DFT results

According to r2SCAN meta-GGA, Cu3Cl4 (space group P21/c) has a V/N of 21 Å^3/atom.
At the r2SCAN meta-GGA level, Li2PtH2 (space group I4/mmm, #139) shows a V/N of 10 Å^3/atom.
According to r²SCAN+D4, N2S3Cl2 (space group P1) has a V/N of 23 Å^3/atom.
At the HSE06 hybrid DFT level, RbTlSe (space group C2/m) shows a calculated VBM–CBM gap of 1.8 eV.
At the r²SCAN+rVV10 level, ordered K0.5Li0.5ScSe2 (space group R-3m, #166) shows a V/N of 23 Å^3/atom.
According to HSE06 hybrid DFT, Pb2AlCl7 (space group Pmn21, #31) has a calculated smallest valence-to-conduction band separation at the same k-point of 4.90 eV.
According to r2SCAN meta-GGA, LaLuO3 (space group Pnma, #62) has an E_form of -3.8 eV per atom.
At the r²SCAN linear response, Monte Carlo level, La2CuPtO6 (space group P21/m, #11) shows a Néel temperature from linear-response theory of 245 K.
At the DFT (PBE) level, Lu2HfO4S (space group R-3m, #166) shows a calculated smallest valence-to-conduction band separation at the same k-point of 3.55 eV.
According to PBE0, SrHfO3 (space group R-3, #148) has a calculated smallest valence-to-conduction band separation at the same k-point of 7.00 eV, a mass per unit volume of 7.04 g/cc and a decomposition energy (negative if stable) of 69 meV per atom. When SrHfO3 (Pnma) is measured, the band gap is 6.1 eV (film, spectroscopic ellipsometry). When SrHfO3 (orthorhombic perovskite, Pnma) is measured, the density is 7.6 g/cm³.
According to r²SCAN+rVV10, LiBaVO4 (space group P63) has a net magnetic moment μ of 0.0 μB per atom.
At the r2SCAN meta-GGA level, Cs2CrCl4 (space group Cmce, #64) (remark: the magnetic order is undecided) shows a largest local moment of 3.45 μ_B, a magnetization of 0.21 T and a FM stabilisation energy against the most favourable competing order of 0.1 meV per magnetic atom.
According to r2SCAN meta-GGA, pyrochlore La2Ti2O7 has a mass per unit volume of 5.69 g/cc, a decomposition energy (negative if stable) of 62 meV per atom and a cohesive energy per atom of 6.95 eV per atom. In experiments on La2Ti2O7 (P21), the density is 5.6 g/cm³.
At the r2SCAN meta-GGA level, interstitial H in UIrPtAlSi (space group P4/nmm) shows a binding energy of a single interstitial H atom of -0.24 eV, an effective volume of one added hydrogen atom of 2.1 Å3 and a change in the cell's net magnetic moment due to a single hydrogen interstitial of 0.12 μ_B.
According to DD-r²SCANH, K3CaHP2O8 (space group C2/m) has a calculated VBM–CBM gap of 9.4 eV.
According to HSE06 hybrid DFT, KBrO3 (space group R3m, #160) has a calculated smallest valence-to-conduction band separation at the same k-point of 5.20 eV.
According to r2SCAN meta-GGA, ordered UAs0.5P0.5 (space group C2/c, #15) has a largest local moment of 2.35 μ_B and an absolute spin polarisation at the Fermi level of 60 %.
At the r²SCAN, from the elastic constants level, SO3 (space group Cc, #9) shows a polycrystalline P-wave velocity VP of 3.11 km s⁻¹, a transverse elastic wave velocity vt of the polycrystalline material of 1.83 km s⁻¹ and a Debye temperature (TD) derived from the elastic tensor of 215 K.
At the r2SCAN meta-GGA level, YMnNi (space group C2/m, #12) shows a V/N of 19 Å^3/atom.
According to r2SCAN meta-GGA, BaRhSb (space group P213, #198) has a V/N of 29 Å^3/atom.
According to r²SCAN+U, Mn2VF6 (space group P42/mnm) has a largest local moment of 4.26 μ_B, a magnetization of 0.00 T and a FM stabilisation energy against the most favourable competing order of -11.7 meV per magnetic atom.
At the r²SCANh level, Mg3PtSiS7 (space group P63, #173) shows a calculated VBM–CBM gap of 2.2 eV.
At the DFT (PBE) level, TaWNi2B2 (space group P21/m, #11) shows a V/N of 11 Å^3/atom.
At the DFT (PBE) level, Rb2GeF6 (space group P-3m1) shows a V/N of 17 Å^3/atom. Measurements on it find a volume of 15.61 Å³/atom (diffraction).
At the r2SCAN meta-GGA level, Na2TiF6 (space group P-31c, #163) shows a V/N of 13 Å^3/atom. Measurements on Na2TiF6 (P-3m1) find a volume of 13.93 Å³/atom (diffraction).
At the r2SCAN meta-GGA level, ScFeSi (space group Pnma, #62) (non-spin-polarized) shows a modulus of rigidity (G) of 65 GPa and a Young's modulus of elasticity of 171 GPa.
At the r²SCAN+U level, NiAs-type MnO shows a mass per unit volume of 5.34 g/cc and a decomposition energy (negative if stable) of 106 meV per atom. As measured, MnO (Fm-3m) has a density of 5.43 g/cm³ (293 K).
According to r²SCAN+rVV10, La4PI5 (space group Pmmn, #59) has a net magnetic moment μ of 0.0 μB per atom.
At the r²SCAN+rVV10 level, K2TcI6 (space group P21/c) shows a V/N of 38 Å^3/atom. In the lab, K2TcI6 (P21/c) shows a volume of 38.60 Å³/atom (diffraction).
At the r2SCAN meta-GGA level, Hf2Ni2Sn (space group Immm, #71) shows an E_form of -0.4 eV per atom.
According to r²SCAN+rVV10, ZrCoBi (space group F-43m) has a calculated VBM–CBM gap of 1.1 eV.
According to r2SCAN meta-GGA, MnGe (space group P63/mmc) has a calculated VBM–CBM gap of 0.0 eV. Experimentally, MnGe (P213) has a band gap of 0 eV (a metal, no gap).